Within DFT-r2SCAN, PdPb$_2$Cl$_6$ (P2$_1$/c) is found to have a cell volume per atom of 26.1 Å³/atom.
SnZrCa$_2$PN$_3$ (Pm) was studied in DFT-r2SCAN, where its cell volume per atom equals 16.0 Å³/atom.
Within MACE-MPA-0 (machine-learned potential), Cu$_8$PtNi$_3$Co$_2$ (C2) is found to have a cell volume per atom of 11.9 Å³/atom.
Within DFT-PBEsol, YPt2In (P21/m) is found to have a cell volume per atom of 19.7 Å³/atom.
GaAgMgCaSe$_4$ (I$\bar{4}$) was studied in DFT-HSE06, where its cell volume per atom equals 27.9 Å³/atom.
Mg3Hg2SeTe4 (Cm) was studied in PET-OMAD-S (machine-learned potential), where its cell volume per atom equals 32.4 Å³/atom.
Within MACE-MPA-0 (machine-learned potential), GaPdSc (P$\bar{6}$m2) is found to have a cell volume per atom of 17.7 Å³/atom.
ScLuO$_3$ (Pnma) was studied in DFT-r2SCAN, where its cell volume per atom equals 11.9 Å³/atom.
B$_3$AlNAsP$_2$ (Pm) was studied in DFT-r2SCAN, where its cell volume per atom equals 12.2 Å³/atom.
Within MS-PBEl, MoTiHf$_6$C$_6$N$_2$ (Imm2) is found to have a cell volume per atom of 11.7 Å³/atom.
Within DFT-PBEsol, BaLaCuO4 (Fmm2) (remark: doubtful: it relaxed to a cell whose proportions differ from the given one's by over 8%) is found to have a cell volume per atom of 13.7 Å³/atom.
Within PET-OMat-S (machine-learned potential), ZnKSb (P6$_3$/mmc) is found to have a cell volume per atom of 32.4 Å³/atom. In the lab, it shows a volume of 31.24 Å³/atom (diffraction).
Heusler Co$_2$MnSb was studied in DFT-r2SCAN, where its cell volume per atom equals 13.3 Å³/atom.
HfTiNiSi2 (I-4m2) was studied in DFT-r2SCAN, where its cell volume per atom equals 15.2 Å³/atom.
Within r2SCAN+rVV10, Sn$_5$ZnMg$_2$O$_8$ (Pmm2) is found to have a cell volume per atom of 16.4 Å³/atom.
CuNi$_3$Pt$_2$ (P4/mmm) was studied in DFT-PBEsol, where its cell volume per atom equals 12.2 Å³/atom.